First-principles data

Crystal  Space group  Case  Theory  Calculated VBM–CBM gap [eV]  measured
Ta₂Si  #140  +3% (001) biaxial strain, out-of-plane dimension fixed  DFT (PBEsol)  0.0  unstrained Ta2Si (I4/mcm): band gap = 0 eV (metallic, no gap)
PdHf₂Sb₃  #115  -  r2SCAN meta-GGA  0.0  -
Ca₄SeSF₄  #12  -  LDA (VWN)  2.9  -
CaMoO4  Cmcm  -  DFT-LDA  3.6  CaMoO4 (I41/a): band gap = 3.87 eV (powder, optical band gap)
Pt5Se6Te4  P3m1  -  HSE06+D3(BJ)  0.0  -
YN  #194  -  r2SCAN0  2.7  YN (Fm-3m): band gap = 1.5 eV
SnSr₄GeO₈  #12  -  r2SCAN meta-GGA  3.5  -
ZrBa₂Li₂S₅  #12  -1% (001) biaxial strain  TASK  1.9  -
SnPdRh₂  #139  -  optB88-vdW  0.0  -
Ta₄Ti₂N₃  #8  -  DFT-LDA  0.0  -
Zn₂SrP₂  #164  -  r2SCAN meta-GGA  1.1  band gap = 1.7 eV (powder, diffuse reflectance)
InZr₂N MAX phase  -  +1.5% (0001) biaxial strain  OFR2  0.0  -
Nb₃Te₂  #139  -2% (001) biaxial strain  MN15-L  0.0  -
layered NbLiO₂  -  uniaxially strained by -3% along [11-20], zero transverse strain  HSE06 hybrid DFT  2.3  -
KAg3Se2  P-3m1  -  r2SCAN50  4.6  KAg3Se2 (C2/m): band gap = 1.0 eV (powder, UV-vis spectroscopy)
Pd₂Nb₃  #139  -1.5% (001) biaxial strain  HSE06 hybrid DFT  0.0  -